fcc lanthanum [#225] was studied in DFT-PBE, where its elastic constant C44 equals 20.12 GPa, its Poisson's ratio νH in the Hill approximation equals 0.246, its polycrystalline P-wave velocity equals 2.686 km/s, its aggregate shear-wave velocity VS equals 1.558 km/s and its Debye temperature from elastic constants equals 155.1 K. When it is measured, the C44 is 18 GPa (fcc, single crystal, 298 K, metastable fcc phase), the Poisson's ratio is 0.28 (fcc, polycrystal, derived from measured elastic moduli) and the Debye temperature is 132 K (fcc). When La (P63/mmc) is measured, the longitudinal speed of sound is 2.69 km/s. When La (α, P63/mmc) is measured, the transverse speed of sound is 1540 m/s.

ordered Hf0.5Zr0.5C [#123] was studied in DFT (LDA) (remark: without LO-TO splitting), where its highest-frequency Γ mode without LO–TO splitting equals 572 cm⁻¹.

Mo2NbVO10 [#99] was studied in DFT-PBE (remark: doubtful), where its DOS near EF (about ±0.4 eV) equals 0.242 states/eV per atom and its spin polarization near the Fermi level equals -10.90 %.

Within SevenNet-0 (machine-learned potential), Sn3GeSi2N8 [Pm] (+0.75% biaxial strain in the (001) plane) is found to have an atomic volume of 14.2 Å³/atom.

AlB5N6 [#189] (at 1.5 GPa) was studied in PBE+D3(BJ), where its direction-averaged hole mass mh (harmonic mean) equals 0.885 m_e.

WTaS4 [#187] (+3% biaxial strain in the (0001) plane) was studied in DFT (r2SCAN), where its DOS near EF (about ±0.2 eV) equals 0.435 states/eV per atom.

Within DFT-PBE, Sn2AgIrHf2 [#160] (+1.6% uniaxial strain along [1-100], other dimensions held) (remark: doubtful) is found to have an electron effective mass of 0.42 m_e.

Within DFT-PBEsol, lutetium nickel borocarbide [#139] (+3.6% biaxial strain in the (110) plane, other dimensions held) is found to have a DOS near EF (about ±0.2 eV) of 0.504 states/eV per atom, an elastic strain energy of 37.89 meV per atom and an average in-plane stress (tensile positive) of 15.35 GPa.

VWNb2O8 [#35] (-1.5% biaxial strain in the (001) plane) was studied in DFT-PBEsol, where its DOS near EF (about ±0.4 eV) equals 0.400 states/eV per atom, its spin polarization near the Fermi level equals 15.30 %, its largest atomic spin magnetic moment equals 1.231 Bohr magnetons, its elastic strain energy equals 7.057 meV per atom and its average in-plane stress (tensile positive) equals -6.404 GPa.

Within PET-OMat-S (machine-learned potential), V6O7F5 [Amm2] (Amm2 order with 43% unlike pairs) is found to have an atomic volume of 11.4 Å³/atom.

Within PET-OMat-S (machine-learned potential), Ni2Ge3 [#164] is found to have an atomic volume of 15.0 Å³/atom.

Within PBEsol+SOC, Sn3TiS8 [#166] is found to have a direction-averaged hole mass mh (harmonic mean) of 1.275 m_e.

Sn2NiCo [#51] was studied in DFT (r2SCAN), where its DOS near EF (about ±0.2 eV) equals 0.589 states/eV per atom, its spin polarization near the Fermi level equals -22.82 % and its largest atomic spin magnetic moment equals 1.272 Bohr magnetons.

Within DFT-PBE, rock-salt ScP [Fm-3m] is found to have a Poisson's ratio νH in the Hill approximation of 0.232, a polycrystalline P-wave velocity of 7.368 km/s, an aggregate shear-wave velocity VS of 4.353 km/s and a Debye temperature from elastic constants of 540.5 K.

Within DFT-PBEsol, Ni2PtPd [#166] is found to have a DOS near EF (about ±0.2 eV) of 1.609 states/eV per atom, a ⟨vF⟩ of 2.797 10⁵ m/s, a spin polarization near the Fermi level of -75.08 % and a largest atomic spin magnetic moment of 0.800 Bohr magnetons.

Within DFT-PBEsol, orthorhombic magnesium germanium nitride (+1.5% uniaxial strain along [001], other dimensions held) is found to have a mean nearest-neighbor separation of 1.920 Å, a shortest center-to-vertex distance in the Ge coordination polyhedron of 1.861 Å and a distance from germanium to the furthest atom in its first coordination sphere of 1.880 Å.

HfGeSi2O8 [#119] was studied in SevenNet-0+D3(BJ) (machine-learned potential), where its E_f equals -2.61 eV/atom.

Within DFT-PBE, triiron silicide [#221] is found to have an E_f of -0.24 eV/atom. Experiment gives Fe3Si (Fm-3m) a formation enthalpy of -103 kJ/mol (at 298 K, by metal solution calorimetry).

Within DFT-PBE, Y2InAl2N5 [R3m] is found to have a direction-averaged hole mass mh (harmonic mean) of 0.631 m_e.

Within PET-OMat-S (machine-learned potential), anatase-type SnO2 [I41/amd] (-1% uniaxial strain along [110]) is found to have an atomic volume of 14.2 Å³/atom. Experiment gives unstrained SnO2 (P42/mnm) a volume of 11.92 Å³/atom (diffraction).

ordered ZnTe0.5Se0.5 [#115] (-1% biaxial strain in the (100) plane) was studied in DFT-PBE, where its theoretical lowest direct band-gap energy E_dir equals 0.859 eV. In experiments on unstrained ZnTe0.5Se0.5 (alloy, F-43m), the band gap is 2.3 eV.

Ni2CoSi6 [#71] (+0.75% biaxial strain in the (001) plane) was studied in GFN1-xTB (tight binding), where its atomic volume equals 14.5 Å³/atom.

Within PET-OMat-S (machine-learned potential), cubic BaTiO3 [Pm-3m] (-2% biaxial strain in the (001) plane) (remark: without LO-TO splitting) is found to have a highest-frequency Γ mode without LO–TO splitting of 476 cm⁻¹. As measured, unstrained BaTiO3 (P4mm) has a highest zone-centre phonon of 515 cm⁻¹ (single crystal, Raman).

CuCo2Ru [#8] (+1.5% biaxial strain in the (100) plane) was studied in DFT-PBE, where its unit cell dimension a equals 8.530 Å, its cell parameter along the b axis equals 2.587 Å, its c-axis lattice parameter equals 4.535 Å, its density ρ equals 9.552 g/cm³ and its mean nearest-neighbor separation equals 2.521 Å.